Simulation summary

At the HSE06@PBE level, tetragonal BaPbZr2O6 [I4mm, #107] shows a computed direct band gap of 5.277 eV.
At the r2SCAN level, trigonal LiMoP2O8 [P3, #143] (remark: doubtful: it includes the strain energy of another functional's geometry) shows a structural energy difference relative to the P21/c form of 48.78 meV/atom.
At the LDA level, rhombohedral Ga3B2NP4 [R3m, #160] (sheared by +2.25% between the [0001] and [11-20] axes) shows a ΔE vs. the undeformed cell of 1.552 meV/atom and a τ of 1.521 GPa.
Measurements on BP (F-43m) find a formation enthalpy of -115.5 kJ/mol (298 K, fluorine combustion calorimetry). At the PBEsol level, BP [P63/mmc] shows a heat of formation of 0.7 eV atom⁻¹.
At the revPBE level, tetragonal Pb2TiSnO6 [P4mm, #99] shows a computed band gap of 1.7 eV.
According to LDA+U, monoclinic LiCuAg6O4 [C2, #5] (-1% isotropic strain within the (010) plane) (remark: doubtful: the cells may differ in a second way, such as a distortion that only some of them made, so their differences needn't come from the stated change) has a computed direct band gap of 0.367 eV.
Measurements on SiO2 (amorphous, fused silica) find a band gap of 9.0 eV (298 K). According to HSE06@PBE, orthorhombic SiO2 [Pna21, #33] has a computed band gap of 7.4 eV.
At the PBE level, cubic MgYAuPb [F-43m, #216] (+1% isotropic strain within the (001) plane) shows a V/N of 24 Å³ per atom.
At the PBEsol level, orthorhombic MgSiN2 [Pna21] shows a heat of formation of -1.3 eV atom⁻¹.
At the PET-MAD-S 1.6 (machine-learned potential) level, CsCl-type RuSi shows a V/N of 12 Å³ per atom.
According to PBE+U, Eu2Zn5Al [Cmcm] has a net spin moment of 1.8 μB/atom.
At the AM05 level, tetragonal La2FeTiO6 [P4/mmm, #123] (at p = 1.5 GPa) shows a net spin moment of 0.3 μB/atom.
According to LDA (VWN), cubic NbAg7 [Im-3m, #229] has a D(E) averaged from about 0.2 eV below to about 0.2 eV above E_F of 1.643 states/eV per atom.
At the PBEsol level, hexagonal TiNbN2 [P-6m2, #187] (uniaxially strained by +3% along [0001]) shows a computed band gap of 0.0 eV.
According to PBE, Sr2TiRuO6 [P4/mmm] has a D(E) averaged from about 0.2 eV below to about 0.2 eV above E_F of 0.351 states/eV per atom, an electron spin polarization in an energy window around E_F of 21.77 % and a max. atomic spin moment m_s of 0.483 μ_B.
According to WC, orthorhombic Co2Al13Cd [Amm2, #38] (-1% isotropic strain within the (001) plane) has a V/N of 16 Å³ per atom.
According to r²SCAN+rVV10, rhombohedral PbSc2B2O7 [R32, #155] has a heat of formation of -2.8 eV atom⁻¹.
According to PBE, hexagonal CaCdZn10 [P6/mmm, #191] (uniaxial strain ∥ [11-20]: +3.6%, transverse dimensions constant) (remark: doubtful) has a ΔE vs. the undeformed cell of 3.513 meV/atom.
According to MACE-MPA-0 (machine-learned potential), monoclinic Cd4SbB3O10 [Cm, #8] ((010) plane strained biaxially by -3%, remaining dimensions unchanged) has a ΔE vs. the undeformed cell of 15.51 meV/atom and an average in-plane normal stress (+ tensile, − compressive) of -6.918 GPa.
According to PBE+D3(BJ), trigonal NbSTe [P-3m1, #164] (P3m1-type order, 25% pairs of dissimilar atoms) has a D(E) averaged from about 0.4 eV below to about 0.4 eV above E_F of 0.681 states/eV per atom and a relative energy vs. the P-6m2 ordering with 30% heteroatomic pairs of -19.55 meV/atom.
At the HSE06@PBE level, monoclinic GaAlAsP [Cm, #8] (uniaxially strained by +1.5% along [100]) shows a computed band gap of 2.1 eV.
At the PBE level, tetragonal MoCo2Al [P4/mmm, #123] (remark: doubtful: it includes the strain energy of another functional's geometry) shows a heat of formation of -0.1 eV atom⁻¹.
At the CHGNet 0.3.0 (machine-learned potential) level, an ultrathin sheet of Hf2SSe3 (remark: without LO-TO splitting) shows a top zone-centre optical mode of 257 cm-1.
According to optB88-vdW, trigonal WMoS2Se2 [P3m1, #156] has a V/N of 20 Å³ per atom.
According to PBE, RbCuAlN2 [P-4m2] (+1% biaxial strain in the (001) plane, other dimensions held) (remark: doubtful) has an average in-plane normal stress (+ tensile, − compressive) of 1.260 GPa.
Experimentally, SnSe2 (P-3m1) has a band gap of 0.97 eV (trigonal). According to PBE+D3(BJ), 1T-SnSe2 [P-3m1] has a computed band gap of 0.3 eV.
According to r2SCAN, NaCl-type ZrAs has a D(E) averaged from about 0.2 eV below to about 0.2 eV above E_F of 0.495 states/eV per atom and a mean magnitude of the group velocity on the Fermi surface of 7.484 10⁵ m/s.
According to MACE-MPA-0 (machine-learned potential), orthorhombic HfZr2Se6 [Immm, #71] (remark: doubtful: it relaxed to a cell whose proportions differ from the given one's by over 8%; without LO-TO splitting) has a top zone-centre optical mode of 192 cm-1.
At the PBE level, monoclinic YAl3N4 [C2/m, #12] shows a V/N of 10 Å³ per atom.
When MnTe (NiAs type, P63/mmc) is measured, the band gap is 1.3 eV (bulk crystal). According to PW91, rhombohedral MnTe [R-3m, #166] has a computed band gap of 0.0 eV.
At the MS2 level, hexagonal LaH2F [P6/mmm, #191] (uniaxially strained by -2% along [11-20]) shows a ΔE vs. the undeformed cell of 2.478 meV/atom and an applied uniaxial stress (σ > 0 for tension) of -2.105 GPa.
At the PBE level, tetragonal MnFePd [I4mm, #107] (sheared by +2.4% between the [001] and [100] axes) (remark: doubtful: differences from other cells or methods may come from unequal k-meshes, smearings or other settings) shows a max. atomic spin moment m_s of 2.551 μ_B.